First-principles data

Within r2SCAN, Al3Ti2W (space group P-3m1) is found to have an average DOS within approximately ±0.2 eV of the Fermi level of 0.326 states/eV per atom, a ħω_p (directional average) of 3.240 eV, a bare in-plane plasma frequency ω_p,ab of 2.358 eV, a Drude plasma energy ħω_p along the c axis of 4.515 eV, a directionally averaged resistivity–mean free path product of 22.65 10⁻¹⁶ Ω m² and a product of resistivity and electron mean free path in the ab plane of 40.97 10⁻¹⁶ Ω m².
AgGaSn2 (space group P4/mmm) was studied in PET-MAD-S 1.6 (machine-learned potential), where its Voigt–Reuss–Hill shear modulus equals 9.92 GPa, its isotropic Young's modulus in the Voigt–Reuss–Hill (VRH) scheme equals 27.99 GPa, its elastic stiffness c11 equals 76.57 GPa, its elastic stiffness c12 equals 46.69 GPa, its elastic stiffness c13 equals 41.56 GPa and its elastic stiffness c33 equals 60.08 GPa.
Ag4Al5Ni (space group P4/mmm) was studied in PBEsol (remark: doubtful: the cell is unstable against strain in DFT), where its elastic stiffness c11 equals 169.7 GPa, its elastic stiffness c12 equals 94.02 GPa, its elastic stiffness c13 equals 89.48 GPa, its elastic stiffness c33 equals 137.9 GPa and its elastic stiffness c44 equals -39.50 GPa.
B3InN4 (space group P-43m) (at a pressure of 6 GPa) was studied in PBEsol (remark: without LO-TO splitting), where its maximum zone-center phonon frequency (no LO-TO splitting) equals 1016 cm-1.
Ta3Se2 (space group I4/mmm) was studied in r2SCAN+rVV10, where its ΔH_f equals -0.6 eV/atom.
Within GFN1-xTB (tight binding), ordered Sn0.25Ge0.75 (space group P3m1) (uniaxial strain ε = -1% along [11-20]) is found to have a cell volume per atom of 26 A^3/atom.
In experiments on unstrained PtV3 (Pm-3n), the volume is 13.95 Å³/atom (diffraction). Cr3Si-type PtV3 (+2.4% (001) biaxial strain) was studied in CHGNet 0.3.0 (machine-learned potential), where its cell volume per atom equals 14 A^3/atom.
As3Ga4InP2 (space group I-4m2) was studied in HLE16, where its m_e* equals 0.07 mₑ.
Sb2TiW5 (space group P-4m2) was studied in MACE-MPA-0 (machine-learned potential), where its cell volume per atom equals 17 A^3/atom.
Ag2HgSe4Sn (space group I-42m) was studied in optB86b-vdW, where its ΔH_f equals -0.2 eV/atom.
Zr2WTa3 (space group R-3m) was studied in PET-OMat-S (machine-learned potential), where its elastic stiffness c44 equals 40.07 GPa, its Hill-averaged Poisson ratio equals 0.373, its polycrystalline longitudinal elastic wave velocity v_l equals 4.077 km/s, its polycrystalline transverse sound velocity equals 1.833 km/s and its elastic-constant Debye temperature T_D equals 226.7 K.
Within MACE-MPA-0+D3(BJ) (machine-learned potential), O8SeTe3 (space group Ama2) is found to have a maximum zone-centre phonon frequency ω_max of the modelled cell of 799.3 cm-1.